Within TASK, NaHS (Pmc21) is found to have a calculated band gap of 5.5 eV.
In experiments on Cd0.25Zn0.75Se (alloy, F-43m), the band gap is 2.46 eV (film, 15 K, photoluminescence). ordered Cd₀.₂₅Zn₀.₇₅Se (I4̄2m) was studied in r²SCAN, where its calculated band gap equals 1.6 eV.